Within PBE+U, orthorhombic O$_{16}$SrV$_{6}$ (space group Amm2) is found to have a volume of 11.7 Å³ per atom.

In experiments on ZrSiO4 (I41/amd), the volume is 10.90 Å³/atom (diffraction). orthorhombic zirconium silicate (ZrSiO$_{4}$) (space group P2$_{1}$2$_{1}$2) was studied in r2SCAN, where its volume equals 10.1 Å³ per atom.

Experimentally, PtCo (P4/mmm) has a net moment of 1.2 μB/atom. Within PBEsol, L10 PtCo (space group P4/mmm) (remark: not the ground state) is found to have a net magnetic moment of 0.00 μB per atom.

As measured, ScAlO3 (Pnma) at ambient pressure has a volume of 9.30 Å³/atom (diffraction). Within revPBE, rhombohedral scandium aluminate (ScAlO$_{3}$) (space group R32) (at 8 gigapascals) is found to have a volume of 10.1 Å³ per atom.